Computed values

- Mn2AlB2 MAB phase [Cmmm], +1% biaxial strain in the (001) plane: HSEsol calculated E$_{gap}$ 0.0 eV; vs observed: unstrained Mn2AlB2 (Cmmm): band gap 0 eV (metallic, no gap)
- Si$_{3}$GeC$_{6}$ [Cm, monoclinic], +0.75% biaxial strain in the (100) plane: DFT-r2SCAN calculated E$_{gap}$ 1.0 eV
- Ca$_{3}$BeN$_{2}$O [P4/mmm, tetragonal]: DFT-HSE06 calculated E$_{gap}$ 2.3 eV
- CuI [C2/m, monoclinic]: GW (G₀W₀@HSE06) calculated E$_{gap}$ 3.3 eV; vs observed: CuI (F-43m): band gap 2.95 eV
- VCr$_{3}$S$_{6}$ [R$\bar{3}$, rhombohedral]: DFT-HSE06 (remark: not the ground state) calculated E$_{gap}$ 1.4 eV
- In3AlP4 [R3m], +1.5% shear strain between [11-20] and [0001]: DFT-PBEsol calculated E$_{gap}$ 1.0 eV; vs observed: In3AlP4 (alloy, P63mc): band gap 2.05 eV (nanostructure, 300 K, cathodoluminescence)
- Mo$_{2}$P$_{3}$ [P$\bar{6}$m2, hexagonal], +0.75% biaxial strain in the (0001) plane: DFT-r2SCAN calculated E$_{gap}$ 0.0 eV
- Zr$_{2}$CS MAX phase [P6$_{3}$/mmc, hexagonal], -1.5% biaxial strain in the (10-10) plane: DFT-r2SCAN calculated E$_{gap}$ 0.0 eV; vs observed: unstrained Zr2CS (211 MAX phase, hexagonal, P63/mmc): band gap 0 eV (metallic, no gap)
- ZnIn$_{2}$Se$_{4}$ [P$\bar{4}$2m, tetragonal], -2% biaxial strain in the (001) plane: evGW0@PBEsol calculated E$_{gap}$ 1.9 eV; vs observed: unstrained ZnIn2Se4 (phase not stated): band gap 1.82 eV (single crystal, photoelectric measurements)
- Ca6InGaO2 [Fm-3m]: vdW-DF-C09 calculated E$_{gap}$ 0.0 eV
- Ba$_{2}$AgAs [R$\bar{3}$m, rhombohedral]: DFT-HSE06 calculated E$_{gap}$ 1.2 eV
- TeP$_{2}$O$_{6}$F$_{2}$ [P$\bar{3}$, trigonal], -1% biaxial strain in the (0001) plane: HSE06+D3 calculated E$_{gap}$ 5.2 eV
- Y$_{2}$In$_{2}$AlN$_{5}$ [R$\bar{3}$m, rhombohedral]: vdW-DF calculated E$_{gap}$ 1.5 eV
- BaLuPd$_{2}$Ga$_{2}$ [P$\bar{3}$m1, trigonal]: DFT-r2SCAN calculated E$_{gap}$ 0.0 eV
- Zr$_{3}$MoPt$_{2}$Si$_{3}$ [Amm2, orthorhombic]: HSEsol calculated E$_{gap}$ 0.0 eV
- 2H delafossite AgAlO$_{2}$, +0.75% uniaxial strain along [1-100]: DFT-HSE06 calculated E$_{gap}$ 2.9 eV; vs observed: unstrained AgAlO2 (Pna21): band gap 2.83 eV
- LiZrCu$_{4}$ [F$\bar{4}$3m, cubic]: optB88-vdW calculated E$_{gap}$ 0.0 eV
- Hf$_{4}$CN [Cmmm, orthorhombic]: HISS+SOC calculated E$_{gap}$ 0.0 eV
- Zn$_{2}$SiO$_{4}$-II: CAM-B3LYP+SOC calculated E$_{gap}$ 7.9 eV; vs observed: Zn2SiO4 (willemite, R-3): band gap 5.4 eV
- ZrSiC2 [P3m1], +2.4% biaxial strain in the (0001) plane, other dimensions held: QSGW calculated E$_{gap}$ 1.6 eV
- Sc$_{2}$CoRu$_{2}$Ir [C2/m, monoclinic]: PBEsol+DMFT calculated E$_{gap}$ 0.0 eV
- Cd$_{3}$ZnS$_{2}$Te$_{2}$ [P3m1, trigonal], at 1.5 GPa: r²SCANh calculated E$_{gap}$ 1.1 eV
- Mg2ZnO3 [P-6m2], -1% biaxial strain in the (0001) plane: evGW@r²SCAN calculated E$_{gap}$ 5.1 eV
- rock-salt NaCl [Fm-3m], +2.4% biaxial strain in the (110) plane, other dimensions held: DFT-HSE06 calculated E$_{gap}$ 6.3 eV; vs observed: unstrained NaCl (cubic, Fm-3m): band gap 8.8 eV
- PdPt$_{2}$Bi$_{2}$ [R$\bar{3}$m, rhombohedral]: r²SCAN+SOC calculated E$_{gap}$ 0.0 eV
- MgCdSi$_{2}$P$_{4}$ [I$\bar{4}$, tetragonal]: DFT-HSE06 calculated E$_{gap}$ 2.1 eV
- Na$_{4}$Be$_{4}$AsP$_{3}$ [I4mm, tetragonal]: GW (G₀W₀@r²SCAN) calculated E$_{gap}$ 2.5 eV
- Pd$_{9}$AlIn$_{2}$ [Immm, orthorhombic], +1.6% biaxial strain in the (001) plane: DFT-HSE06 calculated E$_{gap}$ 0.0 eV
- Al$_{5}$N$_{2}$As$_{3}$ [I$\bar{4}$m2, tetragonal], on the lattice of Ga5N2As3: DFT-r2SCAN calculated E$_{gap}$ 1.5 eV
- Cd$_{4}$MnSe$_{2}$Te$_{3}$ [Imm2, orthorhombic]: r²SCAN+rVV10 (remark: not the ground state) calculated E$_{gap}$ 0.8 eV
- Ga$_{2}$AlP$_{2}$As [Cm, monoclinic], +1.6% uniaxial strain along [100], other dimensions held: DFT-PBEsol calculated E$_{gap}$ 1.2 eV
- scheelite-type ZrSiO$_{4}$: HISS calculated E$_{gap}$ 6.9 eV; vs observed: ZrSiO4 (I41/amd): band gap 7.1 eV (estimate from synchrotron-excited luminescence spectra)